We ran PBE on Ca2SiCO6 in R32, #155 and found that its lowest optical phonon at the zone centre (negative if imaginary) is 127.6 cm⁻¹.
When platinum ditelluride in Pa-3, #205 is calculated with PET-OMat-S (machine-learned potential), the bulk modulus is 86 GPa.
We ran SevenNet-0 (machine-learned potential) on Pb2HfTiO6 in P4/mmm (at 5 GPa) (remark: without LO-TO splitting) and found that its top optical phonon is 752 cm-1.
We ran PBE on HfGe2SiO8 in Immm, #71 and found that its hole mass (harmonic mean over directions) is 1.656 m_e.
When Fe6CoPt in P4/mmm, #123 is calculated with PBEsol, the density of states within about 0.2 eV of the Fermi level is 0.637 states/eV per atom, the spin polarisation near the Fermi level is -38.57 % and the largest spin moment on one atom is 2.691 μB.
We ran rVV10 on MoReSe4 in P-6m2, #187 and found that its density of states within about 0.2 eV of the Fermi level is 0.605 states/eV per atom.
We ran r2SCAN on cubic AlLaO3 in Pm-3m (+3% uniaxial strain along [110], other dimensions held) and found that its mean electron mass is 0.56 m_e.
We ran LDA on SiGe in Ama2, #40 (+1.6% [100] uniaxial strain, lateral dimensions fixed) (remark: without LO-TO splitting) and found that its top optical phonon is 472 cm-1. As measured, Si0.5Ge0.5 (diamond-type random alloy, Fd-3m) has a highest zone-centre phonon of 490 cm⁻¹ (film, 300 K, Raman scattering).
We ran MACE-MPA-0 (machine-learned potential) on GeHf5N8 in Pm, #6 and found that its bulk modulus is 97 GPa.
When 6R-calcium disilicide in R-3m, #166 is calculated with PBEsol, the elastic constant C33 is 91.49 GPa, the elastic constant C44 is 46.82 GPa, the Poisson's ratio (Hill average) is 0.249, the longitudinal speed of sound in a polycrystal is 6.886 km/s, the transverse speed of sound in a polycrystal is 3.978 km/s and the elastic Debye temperature is 474.1 K.
We ran vdW-DF on BiCuSeO in P4/nmm, #129 (-3% biaxial strain in (110), no Poisson relaxation) and found that its energy relative to the unstrained cell is 19.24 meV/atom and its mean in-plane stress, positive in tension is -5.738 GPa.
We ran rVV10 on WMoSe2Te2 in P3m1, #156 (+1.5% (0001) biaxial strain) and found that its lowest optical phonon at the zone centre (negative if imaginary) is 14.00 cm⁻¹.
We ran GW (G₀W₀@PBE) on B4 magnesia (-2% (10-10) biaxial strain) and found that its calculated band gap is 5.60 eV. Experimentally, unstrained MgO (Fm-3m) has a band gap of 7.8 eV.
We ran PBE on Cs2NaScI6 in Fm-3m and found that its volume is 45.5 Å³/atom.
When YPbPS in P4/mmm, #123 (-4.5% (001) biaxial strain) is calculated with MACE-MPA-0 (machine-learned potential), the volume is 23.0 Å³/atom.
When tetragonal CaTiO3 in I4/mcm (+0.75% uniaxial strain along [100]) is calculated with rigid-ion Morse (force field), the energy relative to the unstrained cell is 0.471 meV/atom and the uniaxial stress, positive in tension is 1.792 GPa.
We ran PBEsol on a sheet of MoS2 and found that its ionization energy is 5.97 eV.
When MgGeO3 in R32 (+0.8% biaxial strain in the (11-20) plane) is calculated with mBJ, the calculated smallest direct gap is 4.852 eV. As measured, unstrained MgGeO3 (Pbca) has an optical gap of 5.68 eV (polycrystal, 295 K, diffuse reflectance).
We ran optB88-vdW on Pb2ZnF6 in I4/mmm (at 2.5 GPa) and found that its calculated smallest direct gap is 4.488 eV.
When an atomically thin sheet of indium(I) chloride is calculated with WC, the calculated smallest direct gap is 2.729 eV.
When Ti4Co7Ge3Si3 in R3m, #160 (under 2 GPa pressure) is calculated with PBEsol, the calculated band gap is 0.00 eV.
We ran LDA on Ni2Cu3 in C2/m, #12 (+1.2% (001) biaxial strain) (remark: doubtful) and found that its density of states within about 0.2 eV of the Fermi level is 0.784 states/eV per atom.
We ran PBEsol on W2MoN3 in R32, #155 (R32 ordering, 67% unlike pairs) and found that its density of states within about 0.4 eV of the Fermi level is 0.526 states/eV per atom.
We ran HSE06 on YSc2InN4 in R-3m, #166 ([0001] axis strained uniaxially by -3.6%) and found that its calculated smallest direct gap is 2.730 eV.